DFT results

Task: estimate the DFT-r2SCAN result for RuPdInGa [Pmmm, orthorhombic].
Answer: λe-ph 0.449 and mean free path le of conduction electrons at 300 K 10.13 nm

Task: estimate the DFT-PBEsol result for MoIrGe [F-43m, cubic].
Answer: electron-phonon resistivity at 300 K 28.9 μΩ-cm

Task: estimate the DSH result for InAl2PAs2 [I-4m2, tetragonal] (pressurized to 2 GPa).
Answer: calculated VBM–CBM gap 2.09 eV

Task: estimate the DFT-PBEsol result for Li2Ga [Cmcm] (remark: without LO-TO splitting).
Answer: ω_max(Γ) 422 1/cm

Q: What does PET-MAD-S 1.6 (machine-learned potential) give for HgGa2SnAs4 [I-42m, tetragonal] (remark: without LO-TO splitting)?
A: The ω_max(Γ) is 241 1/cm.

Task: estimate the DFT-PBEsol result for A15 V3Pt (uniaxial strain ∥ [110]: -0.75%).
Answer: N(E) within ~0.2 eV of EF 1.415 states/eV per atom, energy difference ΔE with respect to the unstrained lattice 0.585 meV atom⁻¹ and σ_uniaxial (tensile > 0) -1.948 GPa

Q: What does rev-vdW-DF2 give for CdLa2 [Cmcm, orthorhombic]?
A: The heat of formation is -0.23 eV atom⁻¹.

Q: What does DFT-r2SCAN give for Ge2Si5C [Pmm2]?
A: The heat of formation is 0.18 eV atom⁻¹.

Task: estimate the HSE03 result for ZnPd2Cu [Fm-3m, cubic] (+0.8% (110) biaxial strain).
Answer: volume per atom 13.9 Å³ per atom

Task: estimate the CAM-B3LYP+SOC result for ordered Ga0.75Al0.25P0.5Sb0.5 [R3m, rhombohedral] (uniaxial strain ∥ [11-20]: +1.2%).
Answer: energy difference ΔE with respect to the unstrained lattice 1.352 meV atom⁻¹ and σ_uniaxial (tensile > 0) 1.455 GPa

In experiments on ZnTe (F-43m), the volume is 28.22 Å³/atom (diffraction).
Q: What does rev-vdW-DF2 give for ZnTe [P-3m1, trigonal]?
A: The volume per atom is 28.3 Å³ per atom.

Q: What does HISS give for ZrV2S4Se2 [P-3m1, trigonal] (-0.75% (0001) biaxial strain)?
A: The largest atomic spin magnetic moment is 1.746 Bohr magnetons.

Task: estimate the DFT-r2SCAN result for ordered Hf0.5Ti0.5Au [P4mm, tetragonal] (pressurized to 7.5 GPa).
Answer: volume per atom 17.3 Å³ per atom

Q: What does DFT-PBEsol give for Ti4RhPd [P4/mmm, tetragonal] (-3% equibiaxial strain in (001), other strain components zero)?
A: The softest optical mode frequency at q = 0 (negative if unstable) is 112.9 1/cm.

Task: estimate the DFT-HSE06 result for CsIF [I4/mmm, tetragonal] (remark: without LO-TO splitting).
Answer: ω_max(Γ) 233 1/cm

Task: estimate the PET-OMat-S (machine-learned potential) result for TaAu [Pmma, orthorhombic].
Answer: heat of formation -0.03 eV atom⁻¹